| Formula | Space group | measured | Functional | Result |
|---|---|---|---|---|
| MnS2 | No. 14 | MnS2 (Pa-3): volume 18.76 Å³/atom (diffraction) | DFT-r2SCAN | average volume per atom 13.5 Å3/atom |
| CsScO2 | No. 194 | - | DFT-r2SCAN | magnetization M 0.00 Bohr magnetons per atom |
| K3MoS3 | P-62m | - | r2SCAN+rVV10 | magnetization M 0.00 Bohr magnetons per atom |
| NaMnCrF6 | No. 102 | NaMnCrF6 (phase not stated): saturation moment per atom 0.67 μB (4.2 K) | r2SCAN+U | largest atom-resolved magnetic moment 4.26 μ_B; magnetisation μ0M 0.82 T; energy gain of the FM state over the most stable alternative spin configuration 2 meV per magnetic atom |
| Hf4B2Te3 | No. 160 | - | r2SCAN+rVV10 | ΔHf -0.81 eV/atom |
| RbAgCu2I4 | No. 3 | - | r2SCAN+rVV10 | density ρ 4.93 g/cm³; energy above the convex hull of competing phases 46 meV per atom; cohesive energy per atom 2.81 eV/atom |
| CsSbSiS4 | No. 4 | - | DFT-PBE | average volume per atom 30.3 Å3/atom |
| Ba2NBr | No. 166 | - | DFT-PBE | theoretical band gap 1.13 eV |